With GGA-PBE, we obtain for tetragonal CaMgF4 (space group I41/a) a density of 2.99 g/cm³, an energy above competing phases of 43 meV/atom and a cohesive energy of 5.02 eV/atom.

Calculations on hexagonal Mo2SiS (space group P-6m2) with GGA-PBE yield a net magnetic moment of 0.00 μB/atom.

With r²SCAN, we obtain for tetragonal KMn2AsS (space group I4mm) a volume of 22.9 Å³/atom.

Calculations on FeOCl-type TiOCl with HSE yield a computed least direct gap of 2.56 eV and a density of 2.86 g/cm³. Measurements on it find a band gap of 2.0 eV (orthorhombic FeOCl type, optical spectroscopy) and a density of 3.14 g/cm³ (FeOCl type, 293 K, pycnometry).

Calculations on Fe4ZrN5 (space group R3m) with r²SCAN yield a largest atomic moment of 3.36 μB and a magnetisation of 0.00 T.

Calculations on monoclinic MnOCl (space group P21/m) with r²SCAN+U yield a formation energy of -1.68 eV/atom.

With r²SCAN+U, we obtain for rock-salt RbF (space group Fm-3m) a computed least direct gap of 6.48 eV. Experiment gives RbF (Fm-3m) a band gap of 10.3 eV (NaCl structure).

Calculations on tetragonal Ca2EuSbN (space group P4/mmm) with r²SCAN yield a shear modulus of 50 GPa and a Young's modulus of 117 GPa.